- trigonal Li2SrS2 [P-3m1, no. 164]: DD-r²SCANH calculated minimum direct band gap 5.726 eV
- Pb4SSe2Te [P2/m], +1.6% biaxial strain in the (001) plane: HSE06 calculated minimum direct band gap 0.639 eV
- RbScGeBr6 [P312]: LAK calculated minimum direct band gap 3.203 eV
- tetragonal NaCuZnSnSe4 [I-4, no. 82]: r²SCAN calculated minimum direct band gap 0.504 eV
- monoclinic Li2SnGeSe3S [Cm, no. 8], +1.6% (100) biaxial strain, out-of-plane dimension fixed: PBE0 calculated minimum direct band gap 3.007 eV
- trigonal SrMg2P2 [P-3m1, no. 164]: PBEsol calculated minimum direct band gap 2.179 eV
- tetragonal Ga2Te5 [I4/m, no. 87]: TASK calculated minimum direct band gap 1.810 eV [experiment: Ga2Te5 (I4/m): smallest direct gap = 1.36 eV (film, optical absorption corrected for scattering)]
- γ-GaSe [R3m, no. 160], applied [11-20]–[1-100] shear of +3%: HSE06+D3 calculated minimum direct band gap 1.891 eV, strain-induced change in total energy 2.249 meV per atom, shearing stress 1.148 GPa [experiment: unstrained GaSe (R3m): band gap = 2.0 eV]
- orthorhombic Ga3AlP2As2 [Pmm2, no. 25]: HSE06 calculated minimum direct band gap 2.057 eV
- CsBaF3 [R3c]: DD-r²SCANH+SOC calculated minimum direct band gap 10.60 eV
- rhombohedral Cd4Zn3S6Se [R3m, no. 160], -1% (0001) biaxial strain: r²SCAN calculated minimum direct band gap 1.163 eV
- orthorhombic Mg2PN3 [Cmc21, no. 36]: r²SCAN calculated minimum direct band gap 5.062 eV
- Ga3Al2P5 [I-4m2]: r²SCAN+D3(BJ)+SOC calculated minimum direct band gap 1.925 eV
- orthorhombic Cd2SnO4: PBEsol calculated minimum direct band gap 0.501 eV
- rhombohedral Na3PSe3S [R3m, no. 160]: HSE06 calculated minimum direct band gap 2.280 eV
- cubic Ba2AlBiO6 [Fm-3m, no. 225]: revM06 calculated minimum direct band gap 3.300 eV
- cubic K2ZrTeO6 [Fm-3m, no. 225]: HSE06 calculated minimum direct band gap 4.142 eV
- β-CsSiH3: HSE06 calculated minimum direct band gap 3.039 eV
- cubic CdSnF6 [Fm-3m, no. 225]: HSE06 calculated minimum direct band gap 5.948 eV
- orthorhombic Cu2S3 [Fdd2, no. 43], fixed Ag2S3 cell: r²SCAN calculated minimum direct band gap 1.375 eV
- gamma-CsPbI3: LDA calculated minimum direct band gap 2.385 eV
- orthorhombic ordered Cd0.75Hg0.25Te [Pmm2, no. 25]: DD-RSH-CAM calculated minimum direct band gap 1.213 eV [experiment: Cd0.75Hg0.25Te (alloy, F-43m): optical gap = 1.03 eV (film, electrodeposited, annealed at 300 C, optical absorption)]
- rhombohedral Sn4SSe2Te [R3m, no. 160], fixed Pb4SSe2Te cell: PBEsol calculated minimum direct band gap 0.420 eV
- In3AlS6 [Cm], +2.4% shear strain between [100] and [010]: DD-r²SCANH (remark: doubtful: the cells may differ in a second way, such as a distortion that only some of them made, so their differences needn't come from the stated change) calculated minimum direct band gap 2.297 eV